When trigonal ordered NbMoS<sub>0.5</sub>Se<sub>3.5</sub> (#156) (ε_[1-100] = +1.6%, uniaxial) is calculated with PBE+D3(BJ), the mean atomic volume is 20.3 Å³/atom.
We ran DFT (PBEsol) on trigonal ZrSi<sub>3</sub>C<sub>4</sub> (#156) and found that its cell length a is 3.190 angstrom, its unit cell dimension c is 10.64 angstrom, its density ρ is 3.958 g/cm³ and its average nearest-neighbor distance is 1.924 angstrom.
We ran DFT (PBEsol) on trigonal iridium ditelluride (#164) and found that its density ρ is 10.39 g/cm³, its average nearest-neighbor distance is 2.648 angstrom, its cell length a is 3.937 angstrom, its unit cell dimension c is 5.326 angstrom and its ⟨d<sub>NN</sub>⟩ (Ir site, 6-fold coordination) is 2.648 angstrom. When it is measured, the density is 10.3 g/cm³ (X-ray density) and a = 3.93, c = 5.393 Å (CdI2 type).
We ran rVV10 on TaZrS4 (P-6m2) and found that its computed bandgap is 0.00 eV.
We ran PBE+U on V9Ag3O16 (P-4m2) and found that its heat of formation is -2.09 eV per atom.
We ran GFN1-xTB (tight binding) on wurtzite indium(III) arsenide (#186) and found that its mean atomic volume is 28.1 Å³/atom. As measured, InAs (F-43m) has a volume of 27.79 Å³/atom (diffraction).
When orthorhombic TiGeSi (#22) ((001) in-plane biaxial strain of -0.5%) is calculated with MACE-MPA-0 (machine-learned potential), the E(ε) − E(0) is 0.676 meV per atom and the average in-plane normal stress (+ tensile, − compressive) is -1.450 GPa.
We ran DFT (PBEsol) on tetragonal LiLuO<sub>2</sub> (#141) and found that its frequency of the lowest Γ-point optical mode (negative values denote imaginary frequencies) is 126.1 cm-1, its orientationally averaged electronic relative permittivity ε<sub>r</sub>,∞ is 3.774, its long-wavelength refractive index n<sub>∞</sub> averaged over polarisation directions is 1.943 and its birefringence n<sub>∥</sub> − n<sub>⊥</sub> relative to the optic axis is 0.021.
We ran DFT (PBEsol) on GaSc5N6 (P-6m2) and found that its computed bandgap is 0.90 eV.
We ran DFT (PBEsol) on cubic perovskite caesium magnesium fluoride and found that its frequency of the lowest Γ-point optical mode (negative values denote imaginary frequencies) is 151.6 cm-1, its orientationally averaged electronic relative permittivity ε<sub>r</sub>,∞ is 2.492, its long-wavelength refractive index n<sub>∞</sub> averaged over polarisation directions is 1.579 and its birefringence n<sub>∥</sub> − n<sub>⊥</sub> relative to the optic axis is 0.000.
When orthorhombic CrSnS<sub>4</sub> (#65) is calculated with DFT (PBE), the mean atomic volume is 20.8 Å³/atom.
When InAlO3 (R3c) (+2% biaxial strain in the (0001) plane) is calculated with HSE06@PBE, the computed direct band gap is 3.803 eV.
When rhombohedral InGaS<sub>3</sub> (#161) (biaxially strained by +3% in the (0001) plane, cell otherwise fixed) is calculated with PBE0, the computed bandgap is 1.56 eV. In the lab, unstrained InGaS3 (P61) shows a band gap of 2.73 eV (imaging spectroscopic ellipsometry).
We ran rVV10 on orthorhombic ordered Sn<sub>0.5</sub>Ge<sub>0.5</sub>S<sub>0.5</sub>Se<sub>0.5</sub> (#26) and found that its electron effective mass is 0.28 m_0.
We ran DFT (PBE) on tetragonal Ta<sub>2</sub>MoC<sub>3</sub> (#139) (ε_[100] = -1%, uniaxial) and found that its unit cell dimension c is 13.40 angstrom, its density ρ is 12.49 g/cm³, its average nearest-neighbor distance is 2.191 angstrom, its distance from molybdenum to the closest atom in its first coordination shell is 2.214 angstrom, its first-shell Mo bond distance (max.) is 2.254 angstrom and its average transverse strain is 0.269 %.
We ran PBE+D3(BJ) on trigonal ordered W<sub>0.25</sub>Mo<sub>0.75</sub>S<sub>0.75</sub>Se<sub>1.25</sub> (#156) (under +3% shear between [0001] and [1-100]) (remark: doubtful: the gap is so narrow that the bands may be inverted) and found that its hole effective mass (harmonic mean over directions) is 1.139 m_0.